[DFT (PBEsol)] PdPt₂ (#194): V/N = 15 Å³ per atom
[MACE-MPA-0 (machine-learned potential)] LiFe₆Ge₃Si (#160), under uniaxial strain of -1.2% in the [0001] direction: V/N = 13 Å³ per atom
[PBE0] CaO2 (I4/mmm): calculated lowest direct band-gap energy E_dir = 5.794 eV
[GFN1-xTB (tight binding)] NbSe₂ (niobium(IV) selenide) (#194): density of states N(E) averaged over approximately E_F ± 0.2 eV = 1.460 states/eV per atom
[PET-MAD-S 1.6 (machine-learned potential)] ZrCo₆Ge₆ (#191), biaxial ε_∥ = +2%, (0001) plane: V/N = 13 Å³ per atom; vs measured: unstrained ZrCo6Ge6 (P6/mmm): volume 13.32 Å³/atom (diffraction)
[DFT (r2SCAN)] Pb2HfTiO6 (P4mm) (remark: doubtful: it includes the strain energy of another functional's geometry): E_f = -2.6 eV per atom
[PET-OMAD-S (machine-learned potential)] SnPbSeTe (P21/m), -1.2% biaxial strain in the (100) plane: elastic strain energy = 2.277 meV atom⁻¹, half-trace of the in-plane stress tensor (compression negative) = -1.050 GPa
[DFT (PBE)] InAl₂As₂Sb (#156): E_f = -0.3 eV per atom
[DFT (LDA)] TaZr₂N₃ (#139), under uniaxial strain of +4.5% in the [100] direction: density of states N(E) averaged over approximately E_F ± 0.2 eV = 0.390 states/eV per atom
[PBE+U] Na₂Cr₃GaO₈ (#15): highest spin magnetic moment among all atomic sites = 2.980 μ_B
[GW (G0W0 from PBE)] Ge (germanium), external pressure of 1.5 GPa: calculated lowest direct band-gap energy E_dir = 1.291 eV
[mBJ] Li4NaF5 (I4/mmm), +2.25% shear strain between [001] and [100] (remark: doubtful): orientationally averaged effective hole mass (harmonic average) = 3.362 m_0
[DFT (LDA)] W₂Se₃Te (#156), biaxial ε_∥ = +2%, (0001) plane: calculated bandgap = 0.6 eV
[DFT (PBEsol)] Ge₂BiSbTe₅ (#8), biaxially strained by -2.25% in the (001) plane, cell otherwise fixed: elastic strain energy = 11.48 meV atom⁻¹, half-trace of the in-plane stress tensor (compression negative) = -2.765 GPa
[DFT (LDA)] CrW₃C₂N₂ (#42): calculated bandgap = 0.0 eV
[r²SCAN+rVV10] PbSiCSn (R3m), +1.5% shear strain between [1-100] and [0001]: calculated bandgap = 0.0 eV
[DFT (LDA)] NaLiS2 (P63/mmc): wavenumber of the lowest-lying optical phonon at the Brillouin zone centre (negative if imaginary) = 32.28 cm⁻¹
[PET-OMAD-S (machine-learned potential)] InAl₂P₃ (#156): V/N = 22 Å³ per atom
[DFT (PBEsol)] PdCu₅Sn₆ (#164): E_f = -0.2 eV per atom
[DFT (r2SCAN)] Na₉Sn₄ (#63), biaxial ε_∥ = +1%, (001) plane: a-axis lattice constant = 5.442 Å, length of lattice vector b = 9.437 Å, c lattice constant = 28.85 Å, density ρ = 3.057 g cm⁻³, avg. NN distance r_NN = 3.125 Å, shortest Na–neighbor distance in the first coordination shell = 3.135 Å; vs measured: Na9Sn4 (Cmcm): a = 5.42, b = 9.39, c = 29.62 Å (diffraction, on the paper's own axes)
[DFT (PBE)] WC-type niobium(III) nitride (remark: without LO-TO splitting): ω_max(Γ) = 521 cm⁻¹
[SevenNet-0 (machine-learned potential)] hcp elemental iron, biaxial ε_∥ = +2.25%, (101̄0) plane: wavenumber of the lowest-lying optical phonon at the Brillouin zone centre (negative if imaginary) = 111.0 cm⁻¹
[DFT (PBE)] In₂GaAlP₄ (#160), under uniaxial strain of -1.2% in the [112̄0] direction: V/N = 23 Å³ per atom
[DFT (LDA)] C14 HfFe₂: net magnetization = 0.9 μ_B/atom; vs measured: HfFe2 (Fd-3m): net moment 1.12 μB/atom (at 4.2 K)
[DFT (LDA)] Mn₂P₂S₃Se₃ (#8), biaxial ε_∥ = -0.5%, (001) plane: V/N = 20 Å³ per atom
[DFT (PBEsol)] Ba₂CuO₂Cl (#166): V/N = 24 Å³ per atom; vs measured: volume 24.99 Å³/atom (diffraction)
[r²SCAN+rVV10] CaPb₃I₈, 2D form: ionization energy = 6.6 eV
[DFT (PBE)] NbInBi (#9): mean bond length between the In site and its 4 nearest neighbours = 2.996 Å
[DFT (LDA)] Cu (copper) (#139): density of states N(E) averaged over approximately E_F ± 0.2 eV = 0.298 states/eV per atom, Fermi velocity averaged over the Fermi surface = 11.02 10⁵ m/s
[HSE03] WMoSe₄, 2D form: calculated lowest direct band-gap energy E_dir = 1.920 eV
[DFT (LDA)] Al₅Co₂MnPtIr (#6): net magnetization = 0.1 μ_B/atom
[DFT (PBEsol)] CuGaAl (#69): density of states N(E) averaged over approximately E_F ± 0.2 eV = 0.325 states/eV per atom